Calculated properties

- SrSbO3 (space group R-3): BLYP (remark: doubtful: it includes the strain energy of another functional's geometry) formation energy -1.97 eV/atom
- Ga2CoNb (space group P4/mmm), -1% uniaxial strain along [100]: HSE12s (remark: doubtful) energy relative to the unstrained cell 0.899 meV/atom, uniaxial stress, positive in tension -1.763 GPa
- ordered GaP0.5Sb0.5 (space group R3m), -1.2% biaxial strain in the (0001) plane: LDA energy relative to the unstrained cell 3.241 meV/atom, mean in-plane stress, positive in tension -1.857 GPa
- TaCu (space group P4/mmm): OFR2 density of states within about 0.2 eV of the Fermi level 0.846 states/eV per atom, mean Fermi velocity 5.108 10⁵ m/s
- InAuAgBS4 (space group I-4): HSE06 density 5.783 g/cm³, mean distance to the nearest neighbour 2.159 Å, lattice constant a 5.641 Å, lattice constant c 10.08 Å, mean distance from Ag to its 4 nearest neighbours 2.615 Å, mean distance from Au to its 4 nearest neighbours 2.501 Å
- MgAu3 (space group I4/mmm): r²SCAN formation energy -0.40 eV/atom
- YTeH (space group P-6m2): GGA-PBEsol (remark: doubtful) mean electron effective mass 0.28 m_e
- IrV (space group Pmma): GGA-PBEsol volume 13.5 Å³/atom; vs experiment: IrV (P4/mmm): volume 14.00 Å³/atom (diffraction)